DFT results

[DFT-PBEsol] silver tin fluoride (AgSnF6) [P-1, #2], (001)-plane biaxial strain: +3%: cell volume per atom = 14.1 Å3/atom [experiment: unstrained AgSnF6 (P-1): volume 14.73 Å³/atom (diffraction)]
[MACE-MPA-0 (machine-learned potential)] In2MgGeO6 [P4/mmm, #123]: cell volume per atom = 11.3 Å3/atom
[PET-MAD-S 1.6 (machine-learned potential)] Au2CuIn intermetallic [P3m1, #156]: cell volume per atom = 17.9 Å3/atom
[DFT (LDA)] CuZn2GaSe4 [R3m], +1% biaxial strain in the (0001) plane: cell volume per atom = 22.1 Å3/atom
[DFT-PBE] CaMgOS [R3m], at 2.5 GPa: cell volume per atom = 15.7 Å3/atom
[DFT (LDA)] K2LiBiCl6 [P4/mmm]: cell volume per atom = 28.0 Å3/atom
[DFT-PBE] gallium arsenide (GaAs): cell volume per atom = 24.0 Å3/atom [experiment: volume 22.59 Å³/atom (diffraction)]
[DFT-PBEsol] NbZrCN [P4/mmm, #123], (001)-plane biaxial strain: +3.6%: cell volume per atom = 12.1 Å3/atom
[DFT-PBE] MoCr2CN2 [Amm2, #38], at 6 GPa: cell volume per atom = 8.7 Å3/atom
[DFT-PBE] aluminum nitride (AlN) [F-43m, #216]: cell volume per atom = 10.6 Å3/atom [experiment: AlN (P63mc): volume 10.43 Å³/atom (diffraction)]
[GFN1-xTB (tight binding)] In4NPAs2 [R3m, #160]: cell volume per atom = 24.5 Å3/atom
[PET-MAD-S 1.6+D3(BJ) (machine-learned potential)] sinoite (Si2N2O): cell volume per atom = 11.8 Å3/atom [experiment: volume 11.70 Å³/atom (diffraction)]
[PET-MAD-S 1.6 (machine-learned potential)] CaGa5 intermetallic [F-43m, #216]: cell volume per atom = 19.7 Å3/atom
[DFT-PBE] ordered Sc0.75In0.25N [C2/m, #12]: cell volume per atom = 11.9 Å3/atom
[DFT-PBE] PdCrO2 [C2/m], +3% biaxial strain in the (001) plane: cell volume per atom = 11.9 Å3/atom
[DFT-PBE] rock-salt HfN [Fm-3m]: cell volume per atom = 11.7 Å3/atom [experiment: volume 11.53 Å³/atom (diffraction)]